{"formula": "aluminum oxide", "sg": "Pnnm, #58", "observed": "Al2O3 (R-3c): volume 8.50 Å³/atom (diffraction)", "xc": "PBE", "volume per atom [Å^3/atom]": 14}
{"formula": "thorium hexaboride", "sg": "Pm-3m, #221", "observed": "volume 9.80 Å³/atom (diffraction)", "xc": "r2SCAN+D4", "volume per atom [Å^3/atom]": 10}
{"formula": "Sc2Hf2Cu3Ag", "sg": "I4mm, #107", "xc": "PET-OMat-S (machine-learned potential)", "volume per atom [Å^3/atom]": 18}
{"formula": "Pd2Ni5", "sg": "C2/m", "xc": "MEAM (force field)", "volume per atom [Å^3/atom]": 12}
{"formula": "aluminum nitride", "sg": "F-43m, #216", "observed": "AlN (P63mc): volume 10.43 Å³/atom (diffraction)", "xc": "revTPSS", "volume per atom [Å^3/atom]": 11}
{"formula": "Mn2Fe3", "sg": "C2/m, #12", "xc": "LDA", "volume per atom [Å^3/atom]": 10}
{"formula": "HfZr2TiO8", "sg": "C222", "xc": "PBE", "volume per atom [Å^3/atom]": 14}
{"formula": "ordered Cd0.5Zn0.5O", "sg": "P3m1, #156", "xc": "r2SCAN", "volume per atom [Å^3/atom]": 14}